Calculated properties

We ran HISS on a (010) slab of orthorhombic ordered In<sub>0.6</sub>Al<sub>0.4</sub>P<sub>0.8</sub>As<sub>0.2</sub> (space group Imm2) (t<sub>film</sub> = 8.1 Å) and found that its ionization potential is 5.89 eV.
When cubic IrAsTe (space group P2<sub>1</sub>3) is calculated with HISS, the calculated band gap is 1.76 eV.
We ran WC on a thin (001)-oriented layer of Sn<sub>2</sub>In (≈7 Å thick, Sn → Pb substitution at the outermost Sn sites) (remark: doubtful) and found that its density of states within about 0.2 eV of the Fermi energy is 0.571 states/eV per atom.
When a (0001) slab of trigonal Mo<sub>4</sub>Nb<sub>5</sub> (space group P-3m1) (t<sub>film</sub> = 8.3 Å) is calculated with BEEF-vdW, the density of states within about 0.2 eV of the Fermi energy is 0.845 states/eV per atom.
When GeO2 (P42/mnm) is measured, the band gap is 4.68 eV (rutile, 10 K, optical absorption). We ran PBEsol+D3(BJ) on rutile germanium dioxide (space group P4<sub>2</sub>/mnm) and found that its calculated max. energy gap near E<sub>F</sub> is 1.595 eV and its calculated energy gap between occupied and unoccupied states is 1.595 eV.
When a thin (110)-oriented layer of Al<sub>2</sub>RhNb (thickness ≈ 8 Å, indices referred to the ordered cell) is calculated with HISS, the calculated band gap is 0.00 eV.
We ran r2SCAN on cubic CrLa<sub>3</sub>O (space group Pm-3m) and found that its lattice constant a is 5.066 Å, its D<sub>calc</sub> is 6.190 g/cm^3, its mean nearest-neighbor separation is 2.743 Å and its mean Cr–neighbor distance (12 nearest neighbors) is 3.582 Å.
We ran HSE06 on the (110) surface of Ca3Au4Ge2 (space group C2/m) (8.2 Å film) and found that its density of states within about 0.2 eV of the Fermi energy is 0.272 states/eV per atom.
We ran HSE06 on a (10-10) slab of hexagonal Cu<sub>2</sub>AuY<sub>3</sub>Mg<sub>3</sub> (space group P-62m) (t<sub>film</sub> = 12.8 Å) and found that its density of states within about 0.2 eV of the Fermi energy is 0.713 states/eV per atom.
We ran r²SCAN+D3(BJ) on monoclinic HgAg<sub>2</sub>GeS<sub>3</sub>Se (space group Cm) and found that its calculated max. energy gap near E<sub>F</sub> is 0.501 eV and its calculated energy gap between occupied and unoccupied states is 0.501 eV.
When the (001) surface of Cr2ZrS4 (space group C2/m) (10.8 Å film) is calculated with HSE06 (remark: doubtful: it includes the strain energy of another functional's geometry), the E<sub>surf</sub> is 0.25 J m-2.
When a neutral S-on-Se antisite defect (SSe) in rhombohedral ordered Cd<sub>0.5</sub>Zn<sub>0.5</sub>S<sub>0.75</sub>Se<sub>0.25</sub> (space group R3m) (simulation box of 32 atoms) is calculated with HSE06, the calculated max. energy gap near E<sub>F</sub> is 2.275 eV and the calculated energy gap between occupied and unoccupied states is 2.275 eV.
When Ni substituting for Zn in Cu2ZnGeTe4 (space group I-4) (1 in 4) is calculated with PBEsol+DMFT, the maximum long-time d-shell magnetic moment in the paramagnetic phase is 0.468 μB and the max. instantaneous d moment is 1.014 μB.
We ran EAM (force field) on a (010) slab of orthorhombic Al<sub>3</sub>AgTi<sub>2</sub> (space group Cmmm) (t<sub>film</sub> = 18.6 Å) and found that its E<sub>surf</sub> is 1.28 J m-2.
We ran rVV10 on orthorhombic SbAsTe<sub>3</sub> (space group Pnma) and found that its calculated minimum direct band gap is 0.386 eV.
We ran r²SCAN+D3(BJ) on a neutral Mo monovacancy (VMo) (site 4 of 4) in rhombohedral ordered MoS<sub>1.5</sub>Se<sub>0.5</sub> (space group R3m) (supercell size: 36 atoms, reference: pure elements) and found that its energy of formation is 6.00 eV.
When a free-standing 2D crystal of monoclinic PdMnO<sub>4</sub> (space group C2/m) (2 layers thick) is calculated with r²SCAN+rVV10 (remark: not the ground state), the energy of cleavage is 0.40 J m-2.
We ran HSE06 on a (110) slab of tetragonal Cu<sub>2</sub>CoSc<sub>3</sub> (space group P4/mmm) (t<sub>film</sub> = 8.9 Å) (remark: doubtful: it includes the strain energy of another functional's geometry) and found that its E<sub>surf</sub> is 1.47 J m-2.
When a (110) slab of tetragonal Ga<sub>4</sub>PtIr<sub>3</sub> (space group P4/mmm) (t<sub>film</sub> = 10.3 Å) is calculated with vdW-DF3-opt2, the density of states within about 0.2 eV of the Fermi energy is 0.358 states/eV per atom.
We ran LDA on an Ag dopant on a Pd site (AgPd) (next to 2 As) in orthorhombic GaCdPd<sub>10</sub>As<sub>2</sub> (space group Pmmm) (Ag doping level: 5%) (remark: doubtful: the average over energy may be far from the value at the Fermi level itself, and can even change the other way) and found that its density of states within about 0.4 eV of the Fermi energy is 0.244 states/eV per atom.
When BeZn4S5 (space group I-4m2) is calculated with r2SCAN, the electron effective mass m* is 0.24 m0.
When neutral interstitial H (H<sub>i</sub>) in monoclinic PtLa<sub>2</sub>Si<sub>2</sub> (space group C2/m) (simulation box of 30 atoms) is calculated with r2SCAN, the max. displacement of host atoms is 0.156 Å.
When an Y dopant on a Sr site (YSr) in double perovskite strontium aluminum niobate (1 out of 8) is calculated with PBEsol, the lattice constant a is 7.745 Å, the ⟨d⟩ from the doped site to its 12 NNs is 2.674 Å and the relative variation of the volume per atom is -0.777 %.
We ran r2SCAN on monoclinic MnMo<sub>2</sub>V<sub>6</sub> (space group C2/m) and found that its cell volume per atom is 13.4 Å³/atom.
When a neutral C-on-N antisite in Y6C2N (space group C2/m) (36-atom cell, from the pure elements) is calculated with HSE06 (remark: doubtful: it includes the strain energy of another functional's geometry), the energy of formation is 2.28 eV.
When monoclinic In<sub>2</sub>Ag<sub>2</sub>Cu<sub>4</sub>Au (space group C2/m) is calculated with LDA, the calculated band gap is 0.00 eV.
When a (11-20) slab of hexagonal SnZrScC (space group P6<sub>3</sub>mc) (t<sub>film</sub> = 6.7 Å) is calculated with r2SCAN, the E<sub>surf</sub> is 1.83 J m-2.
We ran HSE12 on a neutral Cu-on-Sb antisite defect (CuSb) in hexagonal CuEuSb (space group P6<sub>3</sub>/mmc) (simulation box of 24 atoms) and found that its spin polarization P close to the Fermi level is 48.11 %, its total spin magnetic moment of the cell is 56.85 μB and its maximum local spin moment is 6.993 μB.
We ran PBEsol on Pb substituting for Ag in PtAg (space group Pmmn) (1 in 16) and found that its density of states within about 0.4 eV of the Fermi energy is 0.461 states/eV per atom.
When a thin (101)-oriented layer of AlZnY<sub>4</sub> (≈10 Å thick, Y → Lu substitution at the outermost Y sites) is calculated with r2SCAN, the density of states within about 0.2 eV of the Fermi energy is 1.051 states/eV per atom.
When a (10-11) slab of rhombohedral nickel stannate (space group R-3) (t<sub>film</sub> = 8.6 Å) is calculated with r2SCAN, the maximum local spin moment is 1.673 μB.
When orthorhombic CoCu<sub>2</sub>Ba<sub>2</sub>O<sub>2</sub>SeS (space group Cmmm) is calculated with PET-OMat-S (machine-learned potential) (remark: doubtful: it relaxed to a cell whose proportions differ from the given one's by over 8%), the cell volume per atom is 18.3 Å³/atom.